Computed values

compound	symmetry	functional	mean atomic volume [Å³ per atom]	measured
trigonal Rh$_{2}$AlGe$_{2}$	P$\bar{3}$m1	PBEsol	15.4	-
HfS2	R-3m	r2SCAN+rVV10	22.9	-
ZnIn2S4	R3m	r2SCAN+rVV10	22.7	volume 22.90 Å³/atom (diffraction)
rhombohedral Mg$_{3}$In$_{2}$N	R$\bar{3}$m	r2SCAN	18.8	-
cubic lead(II) iodide	Fm$\bar{3}$m	r2SCAN+rVV10	40.5	PbI2 (R-3m): volume 41.84 Å³/atom (diffraction)
cubic Tl$_{3}$GaF$_{6}$	Fm$\bar{3}$m	r2SCAN	18.1	-
monoclinic ScTiNi$_{2}$P$_{2}$	P2$_{1}$/m	r2SCAN	13.1	-
monoclinic GeCN$_{2}$	P2/c	r2SCAN	17.2	-
Cs2MgBeCl6	Fm-3m	HSE06	24.2	-
tetragonal Li$_{2}$Be(CN$_{2}$)$_{2}$	I$\bar{4}$2d	HSE06	12.3	-
trigonal PbHgSeS	P3m1	HSE06+D3	27.2	-
Ba3Ag2	I4/mmm	r2SCAN	39.9	-
rhombohedral BaSrNH	R3m	r2SCAN	21.8	-
triclinic LaAgNb$_{4}$O$_{12}$	P1	r2SCAN	13.5	-
GaB2F7	P1	r2SCAN+rVV10	13.2	-
orthorhombic Y$_{3}$Ni$_{4}$Ga$_{7}$	Immm	r2SCAN	16.7	-
SnI2Cl6	Cm	rev-vdW-DF2	36.4	-
RbPdPS4	I4/mcm	r2SCAN+rVV10	28.7	-
tetragonal SrTa$_{2}$Cl$_{12}$	P4/nbm	r2SCAN+rVV10	28.0	-
skutterudite iridium triphosphide	-	r2SCAN	16.3	-
hexagonal Y$_{2}$Cu$_{2}$I	P$\bar{6}$m2	r2SCAN	24.4	-
monoclinic YSbBr$_{6}$	C2	HSE06+D3	33.0	-
Sb2PoSe2	R-3m	r2SCAN+D4	29.9	-
tetragonal Na$_{2}$InSb	I4/mmm	r2SCAN	25.8	-